When Mo2Ga2C (P63/mmc) is measured, the bulk modulus is 139 GPa (synchrotron X-ray diffraction in a diamond anvil cell).
Q: What does HISS give for Mo2Ga2C (space group P63/mmc)?
A: The K0 is 188 GPa.

Q: What does hybrid DFT (HSE06) give for Sr2MnPt3Si4 (space group P-4m2) (remark: doubtful)?
A: The K0 is 110 GPa.